First-principles data

CdAlGaSe2Te2 (space group #5) was studied in OFR2, where its mean atomic volume equals 28.6 Å^3/atom. Within SOGGA, YNiHgSn2 (space group #119) is found to have a mean atomic volume of 21.6 Å^3/atom. Within WC, HgCd3S2Se2 (space group #160) is found to have a mean atomic volume of 21.0 Å^3/atom. Within r2SCAN+SOC, WRh2Cu (space group #139) is found to have a mean atomic volume of 13.6 Å^3/atom. Within r2SCAN, Sc3Pt2Al (space group #71) (-2% biaxial strain in the (001) plane) is found to have a mean atomic volume of 18.5 Å^3/atom. Within PBEsol, ordered In0.25Ga0.75As (space group #8) is found to have a mean atomic volume of 24.0 Å^3/atom. CaFe2Si2 (space group #139) (+2% uniaxial strain along [100]) was studied in HSE06 (remark: doubtful), where its mean atomic volume equals 17.0 Å^3/atom. Mg5Pd (space group #189) was studied in LDA, where its mean atomic volume equals 18.5 Å^3/atom. Within N12, half-Heusler ZrRuTe (+1.6% uniaxial strain along [111]) is found to have a mean atomic volume of 20.2 Å^3/atom. Within PBEsol, In2AlGaSbAs3 (space group #8) is found to have a mean atomic volume of 26.8 Å^3/atom. TiVC (space group P4/nmm) was studied in LDA, where its mean atomic volume equals 11.2 Å^3/atom. As measured, unstrained WN (P-6m2) has a volume of 10.23 Å³/atom (diffraction). NbO-type WN (-2% biaxial strain in the (001) plane) was studied in HSE06, where its mean atomic volume equals 11.0 Å^3/atom.